## NiHfTi (space group Fmmm), on the lattice of TiTaNi
HSE12+SOC results
calculated band gap: 0.00 eV

## VMoB4 (space group P6/mmm)
HSE06 hybrid DFT results
calculated band gap: 0.00 eV

## L21 SnNi2Nb
HSE06 hybrid DFT results
calculated band gap: 0.00 eV
experiment: band gap = 0 eV (a metal, no gap)

## hexagonal LiO (space group P63/mmc)
GGA-PBEsol results
calculated band gap: 2.11 eV
experiment: optical gap = 3.0 eV (powder, 295 K, UV/Vis diffuse reflectance)

## zinc-blende AlP (space group F-43m), +1.2% uniaxial strain along [111]
GGA-PBEsol results
calculated band gap: 1.42 eV
experiment: unstrained AlP (F-43m): band gap = 2.45 eV (300 K)

## Sn3Pb3Se2Te4 (space group C2/m), +3% biaxial strain in the (010) plane, other dimensions held
r2SCAN meta-GGA results
calculated band gap: 0.50 eV

## ordered Mg0.5Zn2.5Y2Mn (space group I4mm)
HSE06 hybrid DFT results
calculated band gap: 0.00 eV

## Rb2LiRhBr6 (space group P-3m1), +1% uniaxial strain along [11-20]
DD-r2SCANH results
calculated band gap: 4.25 eV

## Rh2Ta (space group Cmmm), +1.6% biaxial strain in the (001) plane, other dimensions held
HSEsol+SOC results
calculated band gap: 0.00 eV

## zinc-blende Si0.5Ge0.5, +2.4% uniaxial strain along [001]
DD-RSH-CAM results
calculated band gap: 0.86 eV
experiment: Si0.5Ge0.5 (alloy, amorphous): optical gap = 1.43 eV (film, hydrogenated a-Si,Ge:H, about 50 at.% Ge, magnetron sputtered, Tauc plot)

## Lu3ScN2O3 (space group Cm)
DFT-LDA results
calculated band gap: 1.85 eV

## ordered Sn0.75Ge0.25O2 (space group Pmmm)
r2SCANh results
calculated band gap: 2.52 eV

## Ti2PtS3Se3 (space group P3m1)
GGA-PBEsol results
calculated band gap: 0.00 eV

## ordered MgScMo0.5W0.5O4 (space group C2/m), -0.75% uniaxial strain along [010]
GGA-PBEsol results
remark: not the ground state
calculated band gap: 0.00 eV

## BaZnF5 (space group C2/c)
HSE06 hybrid DFT results
calculated band gap: 0.00 eV

## half-Heusler BiCoZr, +1% uniaxial strain along [110]
DSH+SOC results
calculated band gap: 0.78 eV

## CdAu2Sr (space group R-3m)
HSE06 hybrid DFT results
calculated band gap: 0.00 eV

## In5Sb3Te3 (space group Pmm2)
LAK results
calculated band gap: 0.48 eV

## Sr2CdAu (space group Amm2), on the lattice of Sr2MgAu
HSE06 hybrid DFT results
calculated band gap: 0.00 eV

## Al2GaAs3 (space group P63mc)
r2SCAN0 results
calculated band gap: 2.78 eV

## AlZn3La2 (space group Cm)
r2SCAN meta-GGA results
calculated band gap: 0.00 eV

## WSTe (space group R3m), at 4.5 GPa
r2SCAN+D3(BJ) results
calculated band gap: 0.54 eV

## AlAg2BSe4 (space group I-4)
HSE06 hybrid DFT results
calculated band gap: 2.36 eV

## CdI2-type HfSe2, at 2 GPa
r2SCAN0 results
calculated band gap: 1.74 eV
experiment: HfSe2 (1T octahedral layered, P-3m1) at ambient pressure: band gap = 1.13 eV

## SrCaSi (space group F-43m)
PBEsol+D3(BJ)+SOC results
calculated band gap: 0.39 eV

## La2Te3 (space group R-3c)
HSE06 hybrid DFT results
calculated band gap: 2.28 eV
experiment: La2Te3 (I-43d): band gap = 1.4 eV

## GaAl3P2Sb2 (space group P-4m2)
WC results
calculated band gap: 0.76 eV

## VOCl (space group C2/m)
TM results
calculated band gap: 0.00 eV
experiment: VOCl (Pmmn): band gap = 2.0 eV (bulk)

## RhAsSe (space group P213)
DD-RSH-CAM+SOC results
calculated band gap: 1.31 eV

## SnInSr (space group P63mc)
HSE06 hybrid DFT results
calculated band gap: 0.00 eV

## TiRu2Ta (space group Fm-3m)
BEEF-vdW results
calculated band gap: 0.00 eV

## AlTi2Mo (space group Fm-3m)
DFT-LDA results
calculated band gap: 0.00 eV